DFT results

Task: estimate the PET-OMat-S (machine-learned potential) result for YAu (Cmcm).
Answer: atomic volume 24.0 Å³/atom
In the lab, YAu (Pm-3m) shows a volume of 22.54 Å³/atom (diffraction).

Q: What does PBEsol give for MgTi₂Nb (P4/mmm)?
A: The E_form is 0.08 eV per atom.

Task: estimate the TASK result for an Y_Zr center in zirconium vanadate (Pa3̄) (substituted fraction x = 1/4).
Answer: net spin magnetic moment per cell 1 μ_B and largest local spin magnetic moment μ_spin 0.059 μ_B

Q: What does HSE06 give for Bi substituting for Ge in SrMgGe (Pnma) (1 in 8) (remark: doubtful: it includes the strain energy of another functional's geometry)?
A: The substitution energy is -0.08 eV.

Q: What does TASK give for a neutral Ptᵢ center in SnPt₄Se₁₀ (P3̄m1) (45-site supercell) (remark: doubtful: the cells may differ in a second way, such as a distortion that only some of them made, so their differences needn't come from the stated change)?
A: The DOS within ~0.4 eV of EF is 0.164 states/eV per atom.

Task: estimate the PET-OMat-S (machine-learned potential) result for an Au_Ga center in Ga₂S₂Te (I4₁md) (substituted fraction x = 1/12).
Answer: substitution energy 2.54 eV

Task: estimate the HSE06 result for SnGe₅ (Pmm2).
Answer: DOS within ~0.4 eV of EF 0.021 states/eV per atom

Task: estimate the HSE12s result for the (001) surface of Pt2Ni5Ga2 (C2/m) (11.0 Å film).
Answer: E_vac − EF 4.94 eV

Task: estimate the HSE06 result for the (101̄0) face of Au₅Al (P6̄2m) (8.6 Å slab) (remark: doubtful: the k-mesh, or the interpolation on it, may be too coarse).
Answer: E_vac − EF 4.91 eV

Task: estimate the PET-MAD-S 1.6 (machine-learned potential) result for SrIn₂I₄ (C2/m).
Answer: E_form -1.26 eV per atom

Q: What does revM06 give for triclinic copper tungstate (P1̄) (remark: not the ground state)?
A: The calculated energy gap between occupied and unoccupied states is 5.444 eV and the largest local spin magnetic moment μ_spin is 0.810 μ_B.
In the lab, it shows an ordered moment of 0.67 μB (triclinic cuproscheelite, for Cu).

Task: estimate the HSE06 result for Ca₂MgZn₃ (R3̄m).
Answer: DOS within ~0.4 eV of EF 0.480 states/eV per atom